compound; space group; method; result; measured
Mg3Au4Ge; R-3m; r2SCAN; "permittivity at 633 nm (ε1) -24; permittivity at 633 nm (ε2) 31"; -
Ca2Ag4Zn5; Fmmm, No. 69; r2SCAN; "plasma frequency 5.24 eV; rms Fermi velocity 6.62 ×10⁵ m/s; resistivity times mean free path 12.9 ×10⁻¹⁶ Ω m²; lowest plasma frequency 4.96 eV; highest plasma frequency 5.51 eV; resistivity times mean free path along best axis 11.3 ×10⁻¹⁶ Ω m²"; -
Rb2TlTaO4; I-4, No. 82; HSE06; "theoretical least direct gap 3.97 eV; theoretical band gap with spin-orbit coupling 3.61 eV; theoretical least direct gap with spin-orbit coupling 3.86 eV"; -
Cu2CoF6; C2/m; HSE06; theoretical band gap 4.22 eV; -
rh-In2O3; -; r2SCAN; "gap slope with pressure 37.2 meV/GPa; theoretical gap slope with log volume -6.46 eV; theoretical least direct gap slope with log volume -6.05 eV; hydrostatic bulk modulus 173 GPa"; bulk modulus = 176 GPa (powder, room-temperature X-ray diffraction in a diamond anvil cell)
SrMg2SnSi; I4mm, No. 107; r2SCAN; "shear modulus 31.0 GPa; Young's modulus 76.6 GPa; Poisson ratio 0.24; density 3.72 g/cm³; hydrostatic bulk modulus 48.2 GPa; universal anisotropy index 0.15"; -
CaBi2O4; Pnma; r2SCAN; formation energy -1.76 eV per atom; -
C9H14Cl3HgN; Ama2, No. 40; r2SCAN+rVV10; "mean Bader charge (N) -1.05 e; mean Bader charge (H) 0.08 e; mean Bader charge (Hg) 0.87 e; mean Bader charge (C) 0.09 e; mean Bader charge (Cl) -0.57 e"; -
Y4CuZn2Al; R-3m, No. 166; r2SCAN; "plasma frequency 3.55 eV; rms Fermi velocity 3.92 ×10⁵ m/s; resistivity times mean free path 16.2 ×10⁻¹⁶ Ω m²; lowest plasma frequency 3.54 eV; highest plasma frequency 3.55 eV; resistivity times mean free path along best axis 15.9 ×10⁻¹⁶ Ω m²"; -
KCeON; R3m, No. 160; r2SCAN; formation energy -1.93 eV per atom; -
ScPd9Sb2; P4/mmm; r2SCAN; "mean Bader basin volume (Sc) 9.9 Å³; mean Bader basin volume (Pd) 16.5 Å³; mean Bader basin volume (Sb) 17.1 Å³"; -
Cs3LiF4; C2/m; HSE06; theoretical band gap 7.78 eV; -
ordered CaMg0.5Zn1.5Ag2; P-4m2, No. 115; r2SCAN; "mean Bader basin volume (Ca) 15.2 Å³; mean Bader basin volume (Mg) 7.7 Å³; mean Bader basin volume (Ag) 27.3 Å³; mean Bader basin volume (Zn) 20.2 Å³"; -
Sr2MgPt3Al4; P-4m2, No. 115; r2SCAN; "reflectance (450 nm) 57 %; reflectance (550 nm) 66 %; reflectance (633 nm) 70 %; reflectance (650 nm) 71 %"; -
AgI3O8; Pnc2, No. 30; r2SCAN; "theoretical least direct gap 2.65 eV; theoretical band gap with spin-orbit coupling 2.40 eV"; -
BaPuCl4; C2/c; r2SCAN+rVV10 shifted to the HSE06 gap; "theoretical onset above band gap 0.19 eV; onset of direct absorption at 10 per μm 2.73 eV; direct absorption at 589 nm 0.23 per μm; efficiency of an ideal solar cell 0.5 μm thick by direct absorption 14.1 %"; -
KPaTe2; R-3m; r2SCAN+rVV10; "plasma frequency 1.24 eV; rms Fermi velocity 2.35 ×10⁵ m/s; resistivity times mean free path 77.2 ×10⁻¹⁶ Ω m²; lowest plasma frequency 0.15 eV; highest plasma frequency 1.51 eV; resistivity times mean free path along best axis 51.8 ×10⁻¹⁶ Ω m²"; -
V2MnGe; Ama2, No. 40; r2SCAN; "quadrupole coupling size (Ge) 12.8 MHz; highest NQR line (Ge) 2.00 MHz"; -
UV2O8; Pnma, No. 62; HSE06; theoretical band gap 3.92 eV; -
Ag2AuSn; I-4m2; r2SCAN; "shear modulus 19.4 GPa; Young's modulus 54.3 GPa; Poisson ratio 0.40; density 11.6 g/cm³; hydrostatic bulk modulus 92.0 GPa; universal anisotropy index 2.5"; -
La6Zn5; Immm, No. 71; r2SCAN; "mean Bader charge (La) 1.03 e; mean Bader charge (Zn) -1.23 e"; -
PdPaS3; P21/c, No. 14; r2SCAN; formation energy -1.28 eV per atom; -
orthorhombic EuScO3; -; r2SCAN; "electrons per atom (filled shells, Eu 5d) 1.2; band centre from the valence band top (filled shells, Eu 5d) -2.57 eV; electrons per atom (filled shells, Eu 4f) 6.2; band centre from the valence band top (filled shells, Eu 4f) -0.97 eV; electrons per atom (filled shells, Sc 3d) 1.2; band centre from the valence band top (filled shells, Sc 3d) -2.57 eV"; -
Mg3Au4Al7; C2/m, No. 12; r2SCAN; "plasma frequency 5.52 eV; rms Fermi velocity 8.78 ×10⁵ m/s; resistivity times mean free path 15.1 ×10⁻¹⁶ Ω m²; lowest plasma frequency 4.73 eV; highest plasma frequency 6.39 eV; resistivity times mean free path along best axis 12.0 ×10⁻¹⁶ Ω m²"; -